C₁₀H₁₄MgN₄O₈ (P-1, No. 2), under 1 GPa | r²SCAN+D3(BJ) | volume: 8.7 Å^3/atom; vs experiment: C10H14MgN4O8 (P-1) at ambient pressure: volume = 9.69 Å³/atom (293 K, diffraction)
Sc2MnCuSi4 (Amm2) | r²SCAN | volume: 14.4 Å^3/atom
K2TlBr3 (Immm) | mBEEF | volume: 37.7 Å^3/atom
Ta₄Ga₃Al (Pmm2, No. 25), uniaxial strain ε = +1% along [001] | HISS+SOC | volume: 16.2 Å^3/atom
ZrV2N (Cmmm) | GGA-PBEsol | volume: 13.1 Å^3/atom
ZnPbF6 (P-3) | GGA-PBEsol | volume: 12.3 Å^3/atom; vs experiment: ZnPbF6 (R-3): volume = 13.86 Å³/atom (diffraction)
CoNi3 (I4/mmm) | r²SCAN | volume: 10.5 Å^3/atom
SrZnSi2O6 (R-3) | MACE-MPA-0 (machine-learned potential) | volume: 12.5 Å^3/atom
CaH₂ (calcium hydride) (P4₂/mnm, No. 136) | r²SCAN | volume: 15.7 Å^3/atom; vs experiment: CaH2 (Pnma): volume = 12.25 Å³/atom (150 K, diffraction)
CaAuIn (Pnma, No. 62), under 3 GPa | r²SCAN | volume: 23.0 Å^3/atom; vs experiment: CaAuIn (Pnma) at ambient pressure: volume = 23.72 Å³/atom (diffraction)
IrMn (P4/mmm, No. 123), (001)-plane biaxial strain: +1.5% | PET-OMat-S (machine-learned potential) | volume: 13.6 Å^3/atom; vs experiment: unstrained IrMn (P4/mmm): volume = 13.53 Å³/atom (diffraction)
Ge₂In₂S₅ (P-3m1, No. 164) | rev-vdW-DF2 | volume: 21.4 Å^3/atom